First-principles data

Formula & Symmetry & System & measured & Method & Remark & Result \\
\hline
FePtNi & Imm2, no. 44 & (100) surface plane, film thickness 4.0 Å & - & DFT-PBE & - & mean distance to the closest neighbouring atom 2.468 angstrom; slab thickness between the outermost nuclei 2.690 angstrom; minimum interatomic distance 2.356 angstrom \\
GeO$_2$ & - & slab cut parallel to the (001) plane, roughly 11 Å in thickness, outermost O sites occupied by Se & - & PBE+D3(BJ) & - & E$_{vac}$ − E$_{VBM}$ 6.32 eV \\
CuBi & P6$_3$/mmc, no. 194 & (10$\bar{1}$0) surface plane, film thickness 3.8 Å & - & PBE+D3(BJ) & - & N(E) within ~0.2 eV of E$_F$ 0.194 states/eV per atom \\
NbRuAl$_2$ & I$\bar{4}$m2, no. 119 & ruthenium-site platinum (PtRu), 1 out of 8 & - & DFT-PBEsol & - & cell parameter a 3.913 angstrom; c-axis lattice parameter 7.852 angstrom; mean distance between the dopant and its 12 nearest neighbours 2.778 angstrom; lattice volume change on a per-atom basis 0.631 % \\
Pt$_4$BiSb$_7$ & R3, no. 146 & - & - & DFT-PBE & - & V/N 23.8 Å^3/atom \\
alpha-GeS & - & nanosheet, 3L & GeS (Pnma): electron affinity = 4.11 eV (photoemission ionisation energy minus band gap) & DFT (LDA) & - & CBM depth below vacuum 3.91 eV \\
W2Mo2S7Se & P3m1 & neutral W vacancy (next to 3 S and 3 Se), 36-atom cell, from the pure elements & - & PET-OMat-S+D3(BJ) (machine-learned potential) & - & formation energy E$_f$ 4.97 eV \\
Sn$_2$CdSeTe$_2$ & P2$_1$/m, no. 11 & - & - & DFT-PBE & - & minimum interatomic distance 2.858 angstrom \\
Ti$_5$Al$_2$C$_3$ & R$\bar{3}$m, no. 166 & titanium-site niobium (NbTi) (site 1 of 3), Nb doping level: 6.67% & - & DFT-PBE & - & N(E) within ~0.4 eV of E$_F$ 0.363 states/eV per atom \\
As2Se3 & P21/c & - & - & PBE+D3(BJ) & - & mean interlayer distance 4.839 angstrom \\
MgCdZn2O4 & Cm & (010) surface, 5.0 Å film & - & DFT-PBEsol & - & mean distance to the closest neighbouring atom 1.933 angstrom; slab thickness between the outermost nuclei 3.588 angstrom; minimum interatomic distance 1.869 angstrom \\
NbFeZn$_2$ & P4/mmm, no. 123 & (110) surface plane, film thickness 3.9 Å & - & DFT-PBEsol & - & N(E) within ~0.2 eV of E$_F$ 0.575 states/eV per atom; spin polarization near the Fermi level 20.51 %; maximum local spin moment 2.468 Bohr magnetons \\
Ta3Cl8 & - & sheet & - & DFT (LDA) & doubtful: the average over energy may be far from the value at the Fermi level itself, and can even change the other way & N(E) within ~0.4 eV of E$_F$ 0.248 states/eV per atom \\
Ti$_2$BiAlO$_6$ & R3, no. 146 & - & - & SevenNet-0 (machine-learned potential) & - & V/N 11.3 Å^3/atom \\
Bi2SO5 & Aem2 & Sn substituting for Bi (8-fold site), 1 in 8 & - & r2SCAN+D3(BJ)-ATM & - & net spin magnetic moment per cell 1 Bohr magnetons; maximum local spin moment 0.144 Bohr magnetons \\
SnSb2S2Te2 & R-3m & (10-11) surface, 3.5 Å film & - & PET-OMAD-S (machine-learned potential) & - & surface energy γ 0.41 J m-2 \\